Cs6OBr4 [R-3c], -1.5% equibiaxial strain in (10-10)
functional: PBEsol
theoretical E_gap: 2.01 eV

ordered Mg0.5Zn0.5O [R3m], +1.6% equibiaxial strain in (0001)
functional: HSE06@PBE
theoretical E_gap: 3.28 eV
observed: Mg0.5Zn0.5O (alloy): band gap = 4.5 eV (film, metastable solid solution)

Si2GeO6 [C2], +0.8% equibiaxial strain in (010)
functional: r2SCAN
theoretical E_gap: 5.15 eV

rhombohedral Ba2BiTaO6
functional: SCAN
theoretical E_gap: 2.79 eV
observed: Ba2BiTaO6 (R-3): band gap = 3.2 eV (film, 40 nm, optical absorption)

Cu2O [Pn-3m], -1.5% uniaxial strain along [001]
functional: HSEsol
theoretical E_gap: 1.87 eV
observed: unstrained Cu2O (Pn-3m): band gap = 2.0 eV (0 K)

ordered Na0.5Li0.5S [P6_3/mmc]
functional: LDA
theoretical E_gap: 1.08 eV

ordered Na0.75Li0.25FeO2 [P1]
functional: HSE06
theoretical E_gap: 4.59 eV

ordered Ge0.2Si0.8 [R-3m]
functional: LDA
theoretical E_gap: 0.42 eV
observed: Ge0.2Si0.8 (alloy, amorphous): optical gap = 1.62 eV (film, hydrogenated (a-Si1-xGex:H), glow discharge)

MgCdHF3 [Cmcm], P = 3 GPa
functional: r2SCAN
theoretical E_gap: 5.01 eV

Li3SbO4 [Pmn21], on the lattice of Li3AsO4
functional: RPBE
theoretical E_gap: 2.81 eV

Hf2Ti3N5 [C2/m]
functional: PBE
theoretical E_gap: 0.00 eV

Sr2TiSnO6 [I4/m], +1.6% [100] uniaxial strain
functional: PBEsol
theoretical E_gap: 3.04 eV

GeSi11 [Pmm2]
functional: HSE06
theoretical E_gap: 1.17 eV

TiCl4 (titanium tetrachloride) [P2/c], -2.4% biaxial (001) strain at constant perpendicular cell length
functional: r2SCAN
theoretical E_gap: 2.75 eV

Ag3Zn3Si2 [Pmm2]
functional: PBEsol
theoretical E_gap: 0.00 eV

Ga2AsBr [R3m], -0.5% biaxial strain in the (0001) plane
functional: r2SCAN
theoretical E_gap: 1.37 eV

TaVO5 [I4mm], fixed TaNbO5 cell
functional: PBE
remark: doubtful: the gap is so narrow that the bands may be crossed or inverted
theoretical E_gap: 0.08 eV

ordered Y2Mg0.5Zn0.5S4 [F-43m], +0.75% [111] uniaxial strain
functional: HSE06@PBE
theoretical E_gap: 2.18 eV

ReMo3S4Se4 [Pm]
functional: PBE
theoretical E_gap: 0.00 eV

SiCO4 [Cmmm]
functional: HSE06@PBE
theoretical E_gap: 4.03 eV

CoNiGeSi [P2_1]
functional: PBE+rVV10L
theoretical E_gap: 0.00 eV

ordered Ba0.5Sr0.5HfO3 [P4/mmm], ordering with P4/mmm symmetry, 67% of pairs unlike
functional: HSE06@PBE
theoretical E_gap: 5.40 eV

ordered Hf0.5Zr0.25Ti0.25O2 [P-42m]
functional: LDA
theoretical E_gap: 3.25 eV

InGaSc2N4 [P3m1], on the lattice of InGaAl2N4
functional: HSE06
theoretical E_gap: 2.90 eV